DFT results

rev-vdW-DF2 predicts that tetragonal ordered TiGe₀.₂₅Si₁.₇₅ (P4mm) (on the lattice of W4GeSi7) has a near-Fermi-level density of states (DOS, window half-width ≈ 0.4 eV) of 0.889 states/eV per atom. r2SCAN+D3(BJ) predicts that orthorhombic ordered V₃Mo₀.₅W₁.₅ (Amm2) has a near-Fermi-level density of states (DOS, window half-width ≈ 0.2 eV) of 0.952 states/eV per atom. In the lab, unstrained Cu2ZnSnSe4 (I-4) shows a highest zone-centre phonon of 236 cm⁻¹ (powder, Raman). GGA-PBEsol gives kesterite Cu₂ZnSnSe₄ (I4̄) (+1.5% shear strain between [110] and [001]) (remark: without LO-TO splitting) a highest phonon wavenumber at q = 0 (without LO–TO splitting) of 222 cm⁻¹. r²SCAN gives CsKBaMnBr6 (P3m1) a calculated E_g of 3.05 eV. HSE06+D3(BJ) gives orthorhombic ordered HfBr₂.₅Cl₀.₅ (Amm2) an atomic volume of 28.7 A^3/atom. HSE predicts that orthorhombic In₂Al₂N₃As (Pmm2) has an atomic volume of 15.3 A^3/atom. HISS predicts that FeGa (P6/mmm) has a near-Fermi-level density of states (DOS, window half-width ≈ 0.2 eV) of 0.242 states/eV per atom, a spin polarization ratio near the Fermi energy of -25.49 % and a highest spin magnetic moment among all atomic sites of 2.838 μ_B. r²SCAN gives tetragonal Ag₃CuAl₄ (P4/mmm) a ρ of 6.568 g/cm³, a ⟨d_NN⟩ of 2.749 angstrom, a lattice parameter a of 4.013 angstrom, a length of lattice vector c of 7.771 angstrom and an average Ag-site bond length (8 nearest neighbors) of 2.809 angstrom. HSE gives YAgAs (P63/mmc) a near-Fermi-level density of states (DOS, window half-width ≈ 0.2 eV) of 0.485 states/eV per atom. SevenNet-l3i5 (machine-learned potential) gives rhombohedral TaNbCo₃Cu (R3m) (remark: without LO-TO splitting) a highest phonon wavenumber at q = 0 (without LO–TO splitting) of 347 cm⁻¹. AM05 predicts that monoclinic InB₃As₂Sb₂ (C2) (remark: doubtful: it includes the strain energy of another functional's geometry) has an E_f of 0.33 eV atom⁻¹. Measurements on In (I4/mmm) find a resistivity of 8 μΩ cm (body-centered tetragonal, 273 K). r²SCAN gives body-centered tetragonal In a room-temperature resistivity of 10.9 μΩ-cm. GGA-PBEsol gives rhombohedral Ba₂CdCu (R3m) an incompressibility of 15 GPa. HSE gives trigonal ordered Cd₀.₇₅Zn₀.₂₅S₀.₂₅Te₀.₇₅ (P3m1) an E_f of -0.61 eV atom⁻¹. r²SCAN predicts that SrSe3 (Pc) has an avg. NN distance (Se) of 2.380 angstrom. SevenNet-l3i5 (machine-learned potential) gives monoclinic YSeO₃F (P2₁/m) an E_f of -2.41 eV atom⁻¹.